Calculated properties

compound	symmetry	case	experiment	method	remark	result
MoWTe4	#187	-	-	r2SCAN+rVV10	-	calculated Eg^dir 0.991 eV
Pb2CGe	#160	+5.4% shear, axes [0001] and [1-100]	-	PBE+D3	doubtful	average vF 7.917 10⁵ m/s
NiCo	#221	-	-	PET-OMat-S (machine-learned potential)	-	energy difference ΔE with respect to the P2/m phase 152.7 meV/atom
NiVSi	#216	-	-	r2SCAN	-	bulk modulus B0 191 GPa
GaAl2PAs2	Cm	-	-	PBEsol	without LO-TO splitting	ω_max(Γ) 415 cm⁻¹
CrCdNa2F7	#46	-	-	r2SCAN	-	max. atomic spin moment ms 2.870 μ_B
PbZr3O4F6	Fm-3m	+0.75% biaxial strain in the (001) plane	-	PBEsol	-	strain energy per atom 0.771 meV/atom; ⟨σ∥⟩ (tension positive) 1.802 GPa
Sn2GeSiO8	#65	[010] axis strained uniaxially by -1%	-	MACE-MPA-0+D3(BJ) (machine-learned potential)	-	strain energy per atom 1.358 meV/atom; uniaxial stress (tension positive) -4.295 GPa
CrNbTaN3	#44	-	-	optB88-vdW	doubtful: it includes the strain energy of another functional's geometry	E_f -1.15 eV/atom
TaBiSr2O6	#14	-	-	r2SCAN	-	calculated energy gap 0.00 eV
2H-aluminum phosphide	-	-	AlP (F-43m): microindentation hardness = 5.5 GPa	PBE	-	C33 168.9 GPa; C44 37.68 GPa; VRH Poisson's ratio 0.266; calculated Vickers hardness (empirical relation) 6.900 GPa; polycrystalline longitudinal elastic wave velocity vl 7.883 km/s; S-wave velocity of the polycrystalline material 4.452 km/s
NbRuCa2O6	#123	external pressure of 1.5 GPa	-	PBE	-	mean atomic volume 12.5 Å3/atom
VTaN2	#174	[1-100] axis strained uniaxially by +1.5%	-	PW91	-	electronic density of states near the Fermi level (within about 0.4 eV) 0.250 states/eV per atom
MgZnSe2	R-3m	-	-	PET-OMat-S+D3(BJ) (machine-learned potential)	-	mean atomic volume 19.3 Å3/atom
zinc-blende titanium carbide	-	-	TiC (cubic, Fm-3m): density = 4.93 g/cm³ (293 K)	PBEsol	-	density 3.860 g/cc; mean nearest-neighbour (NN) spacing 2.030 angstrom; cell parameter a 4.688 angstrom; ⟨dNN⟩ (Ti site, 4-fold coordination) 2.030 angstrom
Cd2CaP2	#164	external pressure of 1.5 GPa	Cd2CaP2 (P-3m1) at ambient pressure: band gap = 1.58 eV (powder, photoluminescence)	HSE06	-	calculated Eg^dir 1.743 eV
SbVAs2Cl2	#187	-	-	PBE	-	net magnetic moment μ 0.12 μ_B/atom
MoNbS3Se	-	ultrathin sheet, uniaxial Δa/a0 = +1.5% at fixed transverse dimensions, with a the shortest lattice vector	-	PBE	doubtful	E_vac − EF 5.98 eV
Ni9VNb2	#186	-	-	PBE	-	E_f -0.18 eV/atom
AlMoTiC	#187	-	-	PBEsol	-	density 5.739 g/cc; mean nearest-neighbour (NN) spacing 2.267 angstrom; cell parameter a 3.008 angstrom; c lattice constant 13.50 angstrom; ⟨dNN⟩ (Mo site, 3-fold coordination) 2.104 angstrom
SnGe3SSe3	#6	[001] axis strained uniaxially by +3%	-	GW (G₀W₀@PBE)	-	calculated energy gap 0.71 eV
rock-salt terbium arsenide	-	[110] axis strained uniaxially by +0.5%	-	PBEsol	-	density 8.111 g/cc; mean nearest-neighbour (NN) spacing 2.879 angstrom; shortest As–neighbor distance in the first coordination shell 2.879 angstrom; longest As bond length in the first coordination shell 2.884 angstrom; average lateral strain -0.128 %
HfCu3NaSe4	#215	-	-	revPBE	-	CBM effective mass 0.29 m₀
AgMnAl2	#123	-	-	PBEsol	-	electronic density of states near the Fermi level (within about 0.2 eV) 0.469 states/eV per atom; average vF 4.006 10⁵ m/s; spin polarization near EF -15.12 %; max. atomic spin moment ms 2.049 μ_B